Calculated properties

- AlLu3O6 in Cmc21, +3.6% biaxial strain in the (100) plane, other dimensions held: r2SCAN energy relative to the unstrained cell 34.90 meV/atom, mean in-plane stress, positive in tension 12.28 GPa
- alpha-As2Te3 in C2/m, +1.5% shear strain between [001] and [010]: r2SCAN+D3(BJ) calculated smallest direct gap 0.631 eV; vs measured: unstrained As2Te3 (monoclinic, C2/m): band gap 1.0 eV (0 K)
- TaTi5Co2 in P-4m2: EAM (force field) (remark: without LO-TO splitting) top optical phonon 454 cm-1
- As3Ga4N in Cm: LDA density of states within about 0.2 eV of the Fermi level 0.052 states/eV per atom
- B1 cadmium monosulfide: HSE06 calculated smallest direct gap 2.740 eV; vs measured: CdS (wurtzite, P63mc): band gap 2.5 eV
- Al4Cu2Ti3 in C2/m: GAM density of states within about 0.2 eV of the Fermi level 0.591 states/eV per atom
- chromium(III) hydride in Pm-3m: MACE-MPA-0 (machine-learned potential) shear modulus (Hill average) 110.8 GPa, Young's modulus (Hill average) 257.5 GPa, elastic constant C11 300.8 GPa, elastic constant C12 40.06 GPa, elastic constant C44 99.39 GPa, Poisson's ratio (Hill average) 0.162
- Au2BaS3SeSn in P1: PBEsol lattice constant a 6.471 Å, lattice constant b 6.510 Å, lattice constant c 6.512 Å, density 6.561 g/cm³, mean distance to the nearest neighbour 2.465 Å
- C6H12AgN2O8 in P-1, -1.2% biaxial strain in the (001) plane: HSE06+D3(BJ) density of states within about 0.4 eV of the Fermi level 0.096 states/eV per atom
- ordered MgSb0.5P1.5 in Cmc21: PBEsol+D3(BJ) volume 24.3 Å³/atom
- Fe4RhPd3 in P4/mmm: HSE06 (remark: doubtful: it includes the strain energy of another functional's geometry) energy of formation -0.37 eV/atom
- Zr4Co4AlIn in C2/m: vdW-DF-cx (remark: doubtful: it includes the strain energy of another functional's geometry) energy of formation -0.41 eV/atom
- MnIn2Al6 in P-62c: SevenNet-l3i5 (machine-learned potential) (remark: without LO-TO splitting) top optical phonon 306 cm-1
- C12H6Se6 in C2/c: LDA volume 14.0 Å³/atom; vs measured: volume 16.01 Å³/atom (295 K, diffraction)
- L21 MnNi2Sb, +1% uniaxial strain along [001]: PET-OMat-S (machine-learned potential) volume 13.9 Å³/atom; vs measured: unstrained MnNi2Sb (Fm-3m): volume 13.50 Å³/atom (diffraction)
- C7H8N2O2 in Cc: r2SCAN+D3(BJ) (remark: doubtful) mean electron mass 2.69 m_e
- GeMgPb2Te4 in Cmmm: MACE-MPA-0 (machine-learned potential) volume 31.7 Å³/atom
- ordered WSe0.25Te1.75 in Pm, +1.6% uniaxial strain along [100]: rev-vdW-DF2 mean electron mass 0.56 m_e
- Al5Cu3NiRh in P4mm, -2% biaxial strain in the (100) plane: WC density of states within about 0.2 eV of the Fermi level 0.284 states/eV per atom
- Al8Cu2Ni3Rh3 in P4/mmm: HSEsol density of states within about 0.4 eV of the Fermi level 0.268 states/eV per atom
- sodium metaantimonate in Cmcm: r2SCAN calculated band gap 1.61 eV; vs measured: NaSbO3 (ilmenite, R-3): band gap 3.6 eV
- Al5CuNi2 in P2: PBEsol density of states within about 0.2 eV of the Fermi level 0.326 states/eV per atom
- Sn5Se4 in I4/m: PBEsol energy of formation -0.22 eV/atom
- F6FeLi in R-3: vdW-DF-cx (remark: doubtful: it includes the strain energy of another functional's geometry) energy of formation -2.21 eV/atom
- Ag3TaSSe3 in R3m, +1% biaxial strain in the (11-20) plane: PBEsol hole mass (harmonic mean over directions) 0.632 m_e, energy relative to the unstrained cell 0.731 meV/atom, mean in-plane stress, positive in tension 0.444 GPa
- Ag2Co2In3Sb3 in P3m1, at 4 GPa: r2SCAN density of states within about 0.2 eV of the Fermi level 0.470 states/eV per atom
- ordered Si0.75Ge0.25C in Amm2: HSE06+BSE refractive index at 589 nm with excitons 2.728
- RuTa in P4/mmm: WC volume 15.6 Å³/atom; vs measured: volume 15.96 Å³/atom (diffraction)
- Bi4InSe7 in P-3m1: r2SCAN-L (remark: doubtful: the average over energy may be far from the value at the Fermi level itself, and can even change the other way) density of states within about 0.4 eV of the Fermi level 0.239 states/eV per atom
- C10H22 in P-1, at 1 GPa: HSE06+BSE binding energy of the lowest direct exciton 1.592 eV, energy of the lowest bright exciton 7.080 eV, refractive index at 589 nm with excitons 1.732
- B2 AlIr, at 16 GPa: revTPSS density of states within about 0.2 eV of the Fermi level 0.224 states/eV per atom, mean Fermi velocity 5.004 10⁵ m/s
- strontium metatantalate in P4/mmm: r2SCAN onset of strong absorption (10 per μm) 3.902 eV, reflectance at 589 nm 14.95 %, refractive index at 589 nm 2.260, extinction coefficient at 589 nm 0.000, refractive index at 193 nm 2.141, extinction coefficient at 193 nm 1.670